First-principles data

tetragonal yttrium palladium zinc germanide Y2Pd4ZnGe3 in P-4m2 by r2SCAN → volume 18.1 Å3/atom
tetragonal ErSF in P4/nmm by r2SCAN → volume 15.6 Å3/atom; vs measured: volume = 15.94 Å³/atom (diffraction)
orthorhombic neodymium niobium oxide Nd3NbO7 in Pnma by r2SCAN → volume 14.5 Å3/atom; vs measured: Nd3NbO7 (Cmcm): volume = 14.20 Å³/atom (diffraction)
tetragonal BaCuTeF in P4/nmm by r2SCAN → volume 23.0 Å3/atom
KCaSnCl5 in C2/c by r2SCAN+rVV10 → volume 31.1 Å3/atom
Rh3PtGa in C2/c by r2SCAN → volume 14.1 Å3/atom
orthorhombic InO2H in Pnnm by r2SCAN → volume 9.8 Å3/atom; vs measured: InO2H (Pmn21): volume = 9.80 Å³/atom (diffraction)
tetragonal barium calcium silicide BaCa4Si3 in P4/mmm by r2SCAN → volume 30.2 Å3/atom
Y4CS2 in Cmmm by r2SCAN → volume 22.7 Å3/atom
Cu2S in P21 by r2SCAN → volume 16.4 Å3/atom; vs measured: Cu2S (P43212): volume = 15.02 Å³/atom (diffraction)
tetragonal C10H6Cl6N2Zn in P-4b2 by r2SCAN+rVV10 → volume 13.4 Å3/atom
C18H24Au2Cl2N8P2 in P-1 by r2SCAN+rVV10 → volume 10.9 Å3/atom